| formula | symmetry | case | experimental value | theory | remark | result |
|---|---|---|---|---|---|---|
| trigonal magnesium aluminum selenide Mg<sub>2</sub>Al<sub>2</sub>Se<sub>5</sub> | P-3m1 | - | - | r2SCAN+rVV10 | - | static dielectric constant 9 |
| cesium silver antimony chloride double perovskite | Fm-3m | - | - | HSE06+D3 | - | theoretical VBM–CBM gap 2.2 eV |
| triclinic lithium indium iodide LiInI | P-1 | wavelength: 633, thickness: 10 | - | r2SCAN+rVV10 | - | CIE b* 1; C* 3; flat-surface absorptance averaged over the solar spectrum 40 %; visible light transmittance of a film 10 nm thick 67 %; spectral bandwidth of optical hyperbolicity 2.91 eV; reflectivity difference ΔR between polarisations at λ = 633 nm 49 points |
| monoclinic lithium beryllium bromide LiBeBr<sub>3</sub> | C2/c | - | - | r2SCAN+rVV10 | without LO-TO splitting | ω<sub>max</sub>(Γ) 536 cm-1 |
| monoclinic RbBaLaTi<sub>3</sub>O<sub>9</sub> | Cm | - | - | r2SCAN | - | theoretical VBM–CBM gap 2.1 eV |
| rhombohedral sodium scandium selenide NaScSe<sub>2</sub> | R-3m | - | - | r2SCAN+rVV10 | - | ρ 4.15 g/cm³; ΔE vs. competing phases -143 meV per atom; energy of cohesion 4.54 eV per atom |
| trigonal lithium scandium molybdenum oxide LiScMo<sub>2</sub>O<sub>8</sub> | P-3m1 | - | LiScMo2O8 (phase not stated): density = 3.5 g/cm³ (single crystal) | r2SCAN | - | ρ 3.66 g/cm³; ΔE vs. competing phases 50 meV per atom; energy of cohesion 5.82 eV per atom |
| cubic Li-Au-Zn compound Li<sub>6</sub>AuZn | Fm-3m | - | - | a learned potential, quasi-harmonic to first order, on a structure that the potential relaxed and DFT didn't | - | average linear thermal expansion coefficient at 300 K (machine-learning potential) 38.2 ×10⁻⁶ K⁻¹; mean Grüneisen constant at 300 K using a machine-learned force field 1.35; thermal pressure coefficient at 300 K from a machine-learning potential 3.07 MPa/K; a-axis CTE at 300 K (MLIP) 38.2 ×10⁻⁶ K⁻¹; MLIP-predicted axial thermal expansion coefficient α<sub>b</sub> at 300 K 38.2 ×10⁻⁶ K⁻¹; thermal expansion coefficient along the c axis at 300 K from a machine-learned potential 38.2 ×10⁻⁶ K⁻¹ |
| tetragonal barium nickel phosphide BaNi<sub>2</sub>P<sub>2</sub> | I4/mmm | wavelength: 633, thickness: 10 | - | PBEsol | - | CIE b* 0.00; C* 1; flat-surface absorptance averaged over the solar spectrum 45 %; visible light transmittance of a film 10 nm thick 49 %; spectral bandwidth of optical hyperbolicity 0.00 eV; reflectivity difference ΔR between polarisations at λ = 633 nm 13 points |
| orthorhombic sodium beryllium phosphide NaBe<sub>4</sub>P<sub>3</sub> | Cmcm | - | - | r2SCAN+rVV10 | - | static dielectric constant 13 |
| tetradymite Bi<sub>2</sub>Te<sub>2</sub>S | - | - | volume = 32.48 Å³/atom (diffraction) | r2SCAN+rVV10 | - | V/N 32 Å3/atom |
| tetragonal Hg-Pb-Sn compound Hg<sub>2</sub>PbSn | P4/mmm | - | - | r2SCAN | - | ρ 11.38 g/cm³; energy of cohesion 1.64 eV per atom; Fermi-level density of states 0.446 per eV per atom |
| rhombohedral zinc metagermanate | R-3c | - | - | r2SCAN | - | m<sub>e</sub>* 0.25 m0 |
| monoclinic Be(N<sub>3</sub>)Br | P2<sub>1</sub>/c | - | - | r2SCAN | - | static dielectric constant 5 |
| hexagonal hafnium technetium gallium germanide Hf<sub>3</sub>Tc<sub>3</sub>GaGe<sub>2</sub> | P-62m | - | - | r2SCAN | - | ΔE<sub>f</sub> -0.7 eV per atom |
| ZrTiO4 | Pnc2 | - | - | r2SCAN | - | V/N 11 Å3/atom |
| Pb2(CO3)I2 | P4/mbm | - | - | HSE06 | - | theoretical VBM–CBM gap 2.9 eV |
| rhombohedral cesium zirconium selenide Cs<sub>3</sub>Zr<sub>4</sub>Se<sub>8</sub> | R3m | - | - | r2SCAN+rVV10 | - | V/N 29 Å3/atom |
| tetragonal Cs<sub>3</sub>Cd<sub>2</sub>I<sub>2</sub>Br<sub>5</sub> | I4/mmm | - | - | PBEsol | - | ρ 4.75 g/cm³ |
| tetragonal Co-Ni-Be compound Co<sub>2</sub>NiBe<sub>3</sub> | P4/nmm | - | - | r2SCAN | - | ΔE<sub>f</sub> -0.3 eV per atom |
| TiCu4Au | F-43m | - | - | r2SCAN | - | ΔE<sub>f</sub> -0.2 eV per atom |
| orthorhombic lithium copper phosphide LiCu<sub>5</sub>P<sub>2</sub> | Immm | - | - | phonons alone in r2SCAN, at 300 K | - | electron mean free path λ at 300 K (r2SCAN) 10.8 nm |
| rhombohedral strontium zirconium nitride SrZrN<sub>2</sub> | R-3m | - | - | HSE06 | - | theoretical VBM–CBM gap 1.2 eV |
| PdCuH | P213 | - | - | r2SCAN | - | ΔE<sub>f</sub> 0.0 eV per atom |